DFT results

Crystal, Space group, Functional, Remark, Result, experimental value
Mn2GeAs, "P-6m2, hexagonal", r2SCAN, -, atomic volume 16.7 Å³/atom, -
Mn2CoNi, "Fm-3m, cubic", r2SCAN, -, density ρ 7.89 g/cm³; cohesive energy of the solid 4.21 eV atom⁻¹; N(E_F) 0.421 per eV per atom, -
LiBeSb, P63mc, PBE, -, atomic volume 17.0 Å³/atom, volume = 16.78 Å³/atom (diffraction)
Cs2HfO3, "C2/m, monoclinic", r2SCAN+rVV10, -, density ρ 7.34 g/cm³; energy above the lowest-energy combination of other phases 208 meV atom⁻¹; cohesive energy of the solid 5.35 eV atom⁻¹, -
barium titanium selenide, "P63/mmc, hexagonal", r2SCAN+rVV10, -, E_form -1.76 eV atom⁻¹, -
CuCo4O5, "C2/m, monoclinic", r2SCAN+U, -, atomic volume 9.7 Å³/atom, -
MnPdF4, "Cmmm, orthorhombic", r2SCAN+U, -, computed smallest valence-to-conduction band separation at the same k-point 1.16 eV, -
A-site-ordered perovskite CaPd3V4O12, -, PBEsol+DMFT at 600 K, -, "smaller of the magnetic-ion shares of the valence and conduction band edge states in DMFT, taken as 0 when no gap exists or a wide band sets it 0.0 %", -
CsKH2, R-3m, HSE06, -, computed electronic band gap 3.48 eV, -
Aurivillius-phase barium bismuth tantalate, "I4/mmm, tetragonal", r2SCAN, -, density ρ 9.18 g/cm³; energy above the lowest-energy combination of other phases 16 meV atom⁻¹; cohesive energy of the solid 5.99 eV atom⁻¹, -
Pb5I2F8, "R3m, rhombohedral", r2SCAN+rVV10, -, E_form -2.19 eV atom⁻¹, -
BaThN2, P63/mmc, r2SCANh, -, magnetic moment per atom 0.00 μB/atom, -
O3-type sodium chromium disulfide, -, r2SCAN, -, computed smallest valence-to-conduction band separation at the same k-point 1.89 eV, -
NbSeI, F-43m, rev-vdW-DF2, -, computed electronic band gap 0.11 eV, -
K2CoBr4, P21/m, r2SCAN+U, -, density ρ 3.22 g/cm³; energy above the lowest-energy combination of other phases -17 meV atom⁻¹, -
KNi2AlO6, Cmcm, r2SCAN+rVV10, -, magnetic moment per atom 0.00 μB/atom, -
bismuth vanadate, "Pmn21, orthorhombic", PBE, -, E_form -1.91 eV atom⁻¹, -
Fe3Rh3Si2, P-4m2, r2SCAN, -, largest atomic magnetic moment 3.21 Bohr magnetons; magnetization 1.23 T; Fermi-level spin polarization magnitude 37 %; energy advantage of parallel spin alignment over the best alternative arrangement 19 meV per magnetic atom, -
CsMn2As2, "I4/mmm, tetragonal", r2SCAN, -, magnetic moment per atom 0.00 μB/atom, -
LiNbO3-type manganese metastannate, -, r2SCAN, -, density ρ 6.27 g/cm³; energy above the lowest-energy combination of other phases 42 meV atom⁻¹; cohesive energy of the solid 4.87 eV atom⁻¹, -
Cs2InBSe5, "Cc, monoclinic", HSE06, -, computed smallest valence-to-conduction band separation at the same k-point 3.10 eV, -
TiAs2Se5, "C2, monoclinic", vdW-DF-cx, -, magnetic moment per atom 0.00 μB/atom, -
La2ZnBi4, "P-4m2, tetragonal", r2SCAN, -, atomic volume 31.0 Å³/atom, -
Na3PbCl6, P21/c, r2SCAN+rVV10, the magnetic order is undecided, largest atomic magnetic moment 0.19 Bohr magnetons; magnetization 0.05 T; energy advantage of parallel spin alignment over the best alternative arrangement 0.0 meV per magnetic atom, -